We ran PBE+D3 on the (11-20) face of AsClMg2 (R3m) (slab thickness = 8.7 Å) and found that its IP is 5.29 eV. When a sheet of 2H-MoTe2 (P63/mmc) (2 layers) is calculated with rSCAN, the IP is 5.03 eV. In experiments on MoTe2 (P63/mmc), the ionisation energy is 4.9 eV ((0001) face, photoemission). We ran DFT-HSE06 on the (110) face of Cu4OSe (P-43m) (slab thickness = 6.6 Å) and found that its IP is 5.81 eV. When a nanosheet of CdI2-type germanium(II) iodide (3 monolayers) is calculated with HSE06@PBE, the IP is 6.13 eV. When the (010) face of hafnium(IV) silicate (Cmmm) (slab thickness = 13.1 Å) is calculated with DFT-PBE, the IP is 7.17 eV. We ran DFT-PBE on the (11-20) face of AlAsInSb (R3m) (slab thickness = 8.7 Å) and found that its IP is 4.90 eV. We ran DFT-PBE on the (11-20) surface of GeSi2 (P3m1) (7.8 Å film, hydrogen-capped) and found that its IP is 4.45 eV. When a (110) film of ZnSe (about 8 Å thick) is calculated with DFT-PBEsol, the IP is 5.69 eV. When the (11-20) face of Ga4InSb5 (R3m) (slab thickness = 4.5 Å) is calculated with DFT-PBE, the IP is 4.83 eV. We ran DFT-PBEsol on the (11-20) face of AlCaCuSb2 (P3m1) (slab thickness = 8.8 Å) and found that its IP is 3.90 eV. We ran optB88-vdW on a nanosheet of Bi2MnTe4 (R-3m) (1 layer thick) and found that its IP is 4.85 eV. When the (110) surface of orthorhombic tridymite (SiO2) (C2221) (13.2 Å film) is calculated with HSE06@PBE, the IP is 7.88 eV. Experiment gives SiO2 (amorphous) an ionisation energy of 9.4 eV. When the (11-20) face of 3R-copper indium oxide (slab thickness = 5.0 Å) is calculated with DFT-PBEsol, the IP is 4.68 eV. We ran DFT-HSE06 on a sheet of 2H-SnS2 (P-3m1) (4 layers) and found that its IP is 7.19 eV. Experimentally, SnS2 (P-3m1) has an ionisation energy of 6.54 eV. We ran DFT-PBEsol on a sheet of InGa5Se3Te2S (remark: doubtful) and found that its IP is 5.52 eV. When the (11-20) surface of BaAgAs (P63/mmc) (4.5 Å film) is calculated with DFT (LDA), the IP is 3.64 eV. We ran DFT-PBEsol on the (11-20) face of aluminium oxide (R3m) (slab thickness = 9.0 Å) and found that its IP is 6.73 eV. When the (100) surface of rutile TiO2 (P42/mnm) (11.5 Å film) is calculated with DFT-PBE, the IP is 7.66 eV. Measurements on TiO2 (P42/mnm) find an ionisation energy of 7.67 eV (single crystal, (110) face, UPS work function plus XPS valence-band edge). We ran DFT-PBEsol on the (11-20) surface of Pb5SSe2Te2 (R3m) (8.8 Å film) and found that its IP is 4.77 eV. When a nanosheet of CdI2-type H2O2Zn (4 monolayers) is calculated with PBEsol+D3(BJ)+U, the IP is 4.00 eV. When a nanosheet of ILuPTl is calculated with DFT-PBEsol (remark: doubtful), the IP is 5.28 eV. When the (100) surface of LaZnSbO (P4/nmm) (4.2 Å film) is calculated with DFT-PBEsol, the IP is 3.57 eV. When the (11-20) face of In5P4Sb (R3m) (slab thickness = 8.5 Å) is calculated with DFT-PBEsol, the IP is 5.03 eV. When the (010) face of HgS4Zn3 (Cm) (slab thickness = 7.9 Å) is calculated with HSE06@PBE, the IP is 6.80 eV.